DFT results

| Compound | Space group | System | Method | Remark | Result | measured |
|---|---|---|---|---|---|---|
| B2 HfPt | No. 221 | - | DFT-PBE | - | mean atomic volume 18.5 Å³ per atom | volume = 16.85 Å³/atom (diffraction) |
| HfPtS4 | - | two-dimensional structure, both in-plane lattice constants changed by +1.5% | DFT-PBEsol | - | mean nearest-neighbour distance 2.435 angstrom; thickness excluding van der Waals radii 2.902 angstrom; shortest Hf–X distance (X in the first shell) 2.544 angstrom; d_max from Hf to its first coordination shell 2.549 angstrom | - |
| orthorhombic InB3N3As | No. 25 | - | PBE+D3(BJ) | - | frequency of the lowest Γ-point optical mode (negative values denote imaginary frequencies) -134.8 1/cm | - |
| triclinic CuV2O6 (copper metavanadate) | No. 2 | +1.5% isotropic strain within the (010) plane | PBE+rVV10L | - | largest single-site spin moment (m_max) 0.559 μB | CuV2O6 (P-1): ordered moment = 0.72 μB (for Cu, assuming one of two possible magnetic structures, extrapolated to 0 K, by neutron diffraction, on a powder) |
| cubic Cs2GeI6 | No. 225 | - | DFT-PBE | - | mean atomic volume 45.9 Å³ per atom | - |
| rhombohedral AlB4N5 | No. 160 | +2% isotropic strain within the (10-10) plane | DFT-PBE | - | reciprocal of the direction-averaged inverse hole effective mass 0.962 m_e | - |
| Mo2SeS3 | P3m1 | +1.6% biaxial strain in the (0001) plane, other dimensions held | DFT (LDA) | - | reciprocal of the direction-averaged inverse hole effective mass 0.756 m_e | - |
| tetragonal ZrCuPb2 | No. 129 | - | MACE-MPA-0 (machine-learned potential) | - | mean atomic volume 21.9 Å³ per atom | - |
| hexagonal lanthanum oxide | - | - | PBE+D3(BJ) | - | mean clamped-ion dielectric constant 4.792; isotropically averaged refractive index n(λ → ∞) 2.189; birefringence Δn (n_e − n_o) -0.018 | electronic permittivity = 4 (from refractive index squared), refractive index = 2.03 (at 589 nm) |
| rhombohedral TiNbCN | No. 160 | - | DFT-PBE | - | ΔH_f -1.11 eV atom⁻¹ | - |
| rhombohedral ordered RuGe0.75Si0.25 | No. 146 | - | DFT-PBEsol | - | ΔH_f -0.41 eV atom⁻¹ | - |
| TaAl | P4/mmm | - | DFT-PBE | - | Fermi velocity averaged over the Fermi surface 5.367 10⁵ m/s | - |
| high quartz (silica) | - | - | DFT-PBEsol | - | mean atomic volume 13.8 Å³ per atom | volume = 13.23 Å³/atom (diffraction) |
| monoclinic HfTa2V4N7 | No. 12 | - | SevenNet-0 (machine-learned potential) | - | ΔH_f -1.14 eV atom⁻¹ | - |
| 4H-SiC | P63mc | - | DFT-PBE | - | mean atomic volume 10.6 Å³ per atom | SiC (24-layer polytype, R3m): volume = 10.37 Å³/atom (diffraction) |
| trigonal selenium | No. 154 | - | PBE+D4 | - | mean atomic volume 24.3 Å³ per atom | volume = 27.26 Å³/atom (diffraction) |
| tetragonal YLuGa2O6 | No. 121 | at 5 GPa | PET-MAD-S 1.6 (machine-learned potential) | - | mean atomic volume 10.5 Å³ per atom | - |
| trigonal Sc2Ge2Se5 | No. 164 | - | DFT (LDA) | - | calculated energy band gap 0.63 eV | - |
| tetragonal ordered ZnS0.5Te0.5 | No. 115 | (001) in-plane biaxial strain of -3%, no out-of-plane cell relaxation | GW (G0W0@PBE) | - | calculated smallest valence-to-conduction band gap at the same k-point 1.672 eV | - |
| trigonal GaAl2AsSb2 | No. 156 | -0.75% isotropic strain within the (0001) plane | DFT-PBE | - | unit-cell edge length a 4.256 angstrom; length of lattice vector c 10.53 angstrom; ρ_calc 4.444 g/cm³; mean nearest-neighbour distance 2.578 angstrom; shortest As–X distance (X in the first shell) 2.493 angstrom; d_max from As to its first coordination shell 2.566 angstrom | - |
| rhombohedral ordered CdS0.5Se0.5 | No. 160 | +1.5% isotropic strain within the (0001) plane | PBE+D3 | - | effective mass of electrons 0.08 m_e | - |
| orthorhombic KYPt2As2 | No. 25 | - | DFT-PBE | - | ρ_calc 8.230 g/cm³; mean nearest-neighbour distance 2.695 angstrom; unit-cell edge length a 4.202 angstrom; cell parameter along the b axis 4.305 angstrom; length of lattice vector c 7.450 angstrom; average distance from the As site to its first coordination shell 2.450 angstrom | - |
| In5Al3P8 | R3m | R3m order with 38% unlike pairs | GFN1-xTB (tight binding) | - | configurational energy relative to the ordered R3m structure containing 25% unlike pairs -47.28 meV/atom | - |
| baddeleyite-type NbNO | P21/c | -1.5% biaxial strain in the (001) plane | r²SCAN+rVV10 | doubtful | reciprocal of the direction-averaged inverse hole effective mass 1.410 m_e | - |
| monoclinic ordered PbS0.5Se0.5 | No. 11 | under uniaxial strain of -2.4% in the [001] direction | DFT-PBE | doubtful: the gap is so narrow that the bands may be inverted | effective mass of electrons 0.14 m_e | - |
| trigonal GeSi5 | No. 157 | at the lattice parameters of SnSi5 | DFT-PBE | without LO-TO splitting | highest optical phonon frequency at Γ 450 1/cm | - |
| orthorhombic ordered Sn0.5Ge0.5S | No. 26 | - | GW (G0W0@PBE) | - | calculated smallest valence-to-conduction band gap at the same k-point 1.545 eV | - |
| orthorhombic ZnHgSTe | No. 25 | applied [100]–[001] shear of +1.5% | DFT (LDA) | - | frequency of the lowest Γ-point optical mode (negative values denote imaginary frequencies) 34.62 1/cm | - |
| monoclinic Al2Ga2SbAs3 | No. 6 | - | vdW-DF-cx | - | calculated smallest valence-to-conduction band gap at the same k-point 0.724 eV | - |
| cubic perovskite CsHgF3 | No. 221 | - | DFT-PBEsol | - | mean atomic volume 19.2 Å³ per atom | volume = 19.09 Å³/atom (diffraction) |
| trigonal ordered Cd0.5Zn0.5S | No. 156 | - | DFT-PBE | - | mean atomic volume 22.9 Å³ per atom | - |
| trigonal WMoS2Se2 | No. 156 | +1% isotropic strain within the (0001) plane | GFN1-xTB (tight binding) | - | strain energy 2.173 meV/atom; average of the two in-plane principal stresses (tension taken as positive) 1.872 GPa | - |